Formula	Space group	Case	Method	Remark	Average volume per atom [Å3/atom]	measured
cubic perovskite BaRuO3	Pm-3m	-	DFT (LDA)	-	12.2	BaRuO3 (R-3m): volume = 13.78 Å³/atom (diffraction)
In4Al2PN5	P3m1, No. 156	-	DFT (r2SCAN)	-	15.2	-
Ba2IrZnO6	Fm-3m, No. 225	-	DFT (r2SCAN)	not the ground state	13.3	-
Mg3HgTe4	P-43m	-	DFT (PBEsol)	-	33.6	-
tellurobismuthite (Bi2Te3)	-	uniaxial strain ∥ [1-100]: -2.4%	PET-OMat-S+D3(BJ) (machine-learned potential)	-	33.6	unstrained Bi2Te3 (R-3m): volume = 33.87 Å³/atom (diffraction)
Ra2LaSbO6	R-3	-0.75% uniaxial strain along [11-20]	PET-MAD-S 1.6 (machine-learned potential)	-	16.8	-
D022 VNi3	-	-	DFT (LDA)	-	10.4	volume = 11.31 Å³/atom (diffraction)
Al2Tl2SSe3	P3m1, No. 156	ε_biax = -2% in the (0001) plane	PET-OMat-S (machine-learned potential)	-	22.9	-
Ge3Si2C	I-4m2, No. 119	P = 10 GPa	BEEF-vdW	-	17.0	-
Cd2MgSTe2	P3m1, No. 156	-	MS-PBEl	-	31.9	-
SnGe	F-43m	+3% biaxial strain in the (001) plane	hybrid DFT (HSE06)	-	29.8	-
rhombohedral GeTe	-	-	DFT (PBEsol)	-	26.2	GeTe (Fm-3m): volume = 27.27 Å³/atom (diffraction)
NbPtPd4	P2/m, No. 10	-	DFT (PBEsol)	-	15.0	-
Be2PN3	Cmc2_1, No. 36	P = 2.5 GPa	MACE-MPA-0 (machine-learned potential)	-	7.8	-
LaY3Pd4O10	Pm, No. 6	ε_biax = -1.2% in the (001) plane	DFT (PBEsol)	-	12.4	-
Y2ZnSi2	Immm, No. 71	-	HSE12s	-	20.4	-
In4AlAs3Sb2	Imm2, No. 44	-	DFT (PBEsol)	-	29.5	-
HfMoTe4	P2, No. 3	-	rVV10	-	28.8	-
Rb2AsPS4	P1, No. 1	-	DFT (PBEsol)	-	30.6	-
In4Sn2SeS	I-4	-	DFT (PBEsol)	-	31.5	-
AlPS4	I-4, No. 82	ε_biax = -1% in the (001) plane	r²SCAN+D4	-	21.9	unstrained AlPS4 (P222): volume = 23.99 Å³/atom (diffraction)
ZrTiS4Br4	C2	-	MACE-MPA-0+D3(BJ) (machine-learned potential)	-	24.7	-
Cd3Pt4Cu	I4/mmm, No. 139	-	BEEF-vdW	-	17.1	-
ZrAl2Si	I4/mmm, No. 139	-	hybrid DFT (HSE06)	-	16.6	-
AgPdGa	P-6m2, No. 187	-	WC	-	15.5	-
AcLaTl2Se4	P2/m	-	DFT (r2SCAN)	-	33.5	-
AgPtSb	F-43m, No. 216	-	DFT (LDA)	-	20.1	-
RuPb2	I4/mcm, No. 140	P = 1.5 GPa	OFR2	-	21.1	-
B2NP	P-4m2	+2% uniaxial strain along [001]	GFN1-xTB (tight binding)	-	9.0	-
NaNiCl3	R-3, No. 148	-	HISS	-	21.4	-
TeO3	R-3c, No. 167	P = 8 GPa	DFT (r2SCAN)	-	10.8	TeO3 (R-3c) at ambient pressure: volume = 11.35 Å³/atom (diffraction)
Al3NO3	R-3m, No. 166	-	DFT (r2SCAN)	-	9.1	-